DFT results

Calculations on MgAlF5 (space group C2/c) with DFT (r2SCAN) yield an energy of formation of -3.81 eV/atom.
With Boltzmann equation in the hybrid HSE06, we obtain for PtVO4 (space group C2/m) (temperature: 300) a mean width of the phonons, as a share of their frequency, in HSE06 at 300 K of 1.1 % and a share of the lattice thermal conductivity that is tunnelling between modes at 300 K by the Boltzmann equation in HSE06 of 0.66 %.
Calculations on GeTe (germanium(II) telluride) (space group P6_3mc) (carriers: holes) with HSE06 with spin-orbit coupling where it matters, averaged at 300 K, over all directions yield a mean hole mass in HSE06 of 0.22 mₑ. Experimentally, GeTe (R3m) has a hole mass of 0.3 m_e (2e+20 carriers per cm³, density-of-states).
Calculations on KZnAlAs2 (space group P3m1) with hybrid DFT (HSE06) yield a calculated least direct gap of 1.33 eV.
With r2SCAN+U, we obtain for MgNiP2O7 (space group Cc) a largest longitudinal piezoelectric stress coefficient of 1.01 C/m², a hydrostatic piezoelectric coefficient of 1.9 pC/N and a largest transverse coefficient e31,f of a clamped film of 2.02 C/m².
With r2SCAN+rVV10, we obtain for K2Sn2O3 (space group C2/m) a bulk modulus of 31 GPa.
Calculations on InGeSiP (space group Cc) with r2SCAN, of the electrons alone, at long wavelengths yield a birefringence of 0.262 and a refractive index of 3.659.
With DFT (r2SCAN), we obtain for BeBCN3 (space group P6_3/m) a net moment of 0.00 μB/atom.
With perturbation theory (r2SCAN), we obtain for ordered Mg0.5Cd0.5Sb2 (space group C2) an electronic permittivity, as AMSET was given it of 15.6.
Calculations on Ti4Si2N7 (space group P-3m1) (double counting: fixed, kelvin: 600, wavelength: 555) with r2SCAN+DMFT at 600 K with no U on the anions and a fixed double counting yield a paramagnet's gap in DMFT's optics of 0.0 eV and a weight of the conductivity under 0.5 eV by DMFT, as a share of the bands' of 91 %.
With DFT (r2SCAN), we obtain for LaC2 (space group Immm) a share of the positive part of the expansion at 300 K that modes with a negative Grüneisen parameter cancel, by r2SCAN of 1 %, a mean linear thermal expansion at 300 K in the full quasi-harmonic approximation by r2SCAN of 8.5 10⁻⁶/K and a thermal pressure coefficient from 300 to 1000 K by r2SCAN of 2.57 MPa/K.
Calculations on MgGeN2 (magnesium germanium nitride) (space group I-42d) with hybrid DFT (HSE06) yield a calculated least direct gap of 4.00 eV, a density of 4.44 g/cm³ and an energy above competing phases of 29 meV/atom. Measurements on MgGeN2 (Pna21) find a band gap of 4.28 eV (film, optical transmittance) and a density of 4.41 g/cm³ (X-ray density, X-ray powder diffraction).
Calculations on Nd3WCr2B12 (space group Cmmm) with DFT (r2SCAN) yield a shear modulus of 188 GPa and a Young's modulus of 428 GPa.
With DFT (r2SCAN), we obtain for ScAsS (space group P4/nmm) an energy of formation of -1.51 eV/atom.
With r2SCAN+rVV10, we obtain for InSb2P3S12 (space group I-4) a density of 3.06 g/cm³, an energy above competing phases of 79 meV/atom and a cohesive energy of 3.40 eV/atom.
With hybrid DFT (HSE06), we obtain for hexagonal rhodium monoboride a calculated band gap of 0.00 eV.